## HfSeSi (P4/nmm, tetragonal)
r²SCAN+rVV10 results
volume per atom: 18.0 Å³/atom
measured: volume = 18.27 Å³/atom (diffraction)

## Ga₇Pt₈Sn₈Tc (F-43m, cubic), nonmagnetic calculation
r2SCAN results
volume per atom: 19.8 Å³/atom

## As₁₆Be₇NiSn₈ (I-4, tetragonal)
r2SCAN results
volume per atom: 22.4 Å³/atom

## Mn₇O₁₂Y (Im-3, cubic)
r2SCAN results
volume per atom: 10.1 Å³/atom

## Ruddlesden–Popper Ba₃O₇Sn₂
r²SCAN+rVV10 results
volume per atom: 15.3 Å³/atom

## Br₈CdK₆ (Fm-3m, cubic)
r²SCAN+rVV10 results
volume per atom: 36.2 Å³/atom

## K2Hg3Ge2S8 (Aea2)
r2SCAN results
volume per atom: 26.5 Å³/atom
measured: volume = 25.17 Å³/atom (293 K, diffraction)

## BiLa₃O₆ (Ia-3, cubic)
r2SCAN results
volume per atom: 18.1 Å³/atom

## Sr5Al6O14 (Cmc21)
HSE06 results
volume per atom: 13.9 Å³/atom

## GeLaRh (Pnma, orthorhombic)
PBEsol results
volume per atom: 19.7 Å³/atom

## KCdBr3 (C2/c)
r²SCAN+rVV10 results
volume per atom: 31.2 Å³/atom

## KGaTe2 (Fdd2)
HSE06 results
volume per atom: 37.1 Å³/atom

## CO₄₀Sr₂₄Ti₇ (I-4m2, tetragonal)
r²SCANh results
volume per atom: 14.8 Å³/atom

## AuInO₂ (R-3m, rhombohedral)
r2SCAN results
volume per atom: 14.8 Å³/atom

## CuTeY₂ (Cmcm, orthorhombic)
r2SCAN results
volume per atom: 25.6 Å³/atom

## HfRuSb (F-43m)
r2SCAN results
volume per atom: 20.7 Å³/atom

## CrGe₁₅Se₈Te₈ (P1, triclinic)
r2SCAN results
volume per atom: 25.6 Å³/atom

## Al₇Cu₈GaO₁₆ (R-3m, rhombohedral)
B3LYP results
volume per atom: 10.3 Å³/atom

## Ag₅Ba₂LaS₆ (C2/m, monoclinic)
r²SCAN+rVV10 results
volume per atom: 23.5 Å³/atom
measured: volume = 23.47 Å³/atom (diffraction)

## C₄CaCr₄ (I4/m, tetragonal)
r²SCAN+rVV10 results
volume per atom: 10.7 Å³/atom

## Be₂HgS₃ (Fdd2, orthorhombic)
r²SCAN+rVV10 results
volume per atom: 17.4 Å³/atom

## Ag₈AlGa₇O₁₆ (C2/m, monoclinic)
r²SCANh results
volume per atom: 11.8 Å³/atom

## NaZr4Se8 (R-3m)
r²SCAN+rVV10 results
volume per atom: 26.2 Å³/atom

## As₃La₄ (I-43d, cubic)
PBEsol results
volume per atom: 26.8 Å³/atom

## KSe₂Tl₃ (C2/m, monoclinic)
r²SCAN+rVV10 results
volume per atom: 31.9 Å³/atom

## GaO₃Sc (R-3, rhombohedral)
r2SCAN results
volume per atom: 10.6 Å³/atom

## Cu₂SiTe₃ (Cc, monoclinic)
r²SCAN+rVV10 results
volume per atom: 25.6 Å³/atom

## As₂Sc₂Ti (P4/nmm, tetragonal), nonmagnetic calculation
r2SCAN results
volume per atom: 19.1 Å³/atom

## scheelite-type CaMoO₄ (I4₁/a, tetragonal)
r²SCAN+rVV10 results
volume per atom: 12.8 Å³/atom
measured: volume = 12.99 Å³/atom (298 K, diffraction)

## Ca₉O₂Sn₃ (P-3m1, trigonal)
r2SCAN results
volume per atom: 24.9 Å³/atom

## Mg2SeS (R-3m)
HSE06 results
volume per atom: 18.9 Å³/atom

## Cd₂SeTe (I-42d, tetragonal)
r²SCAN+rVV10 results
volume per atom: 31.4 Å³/atom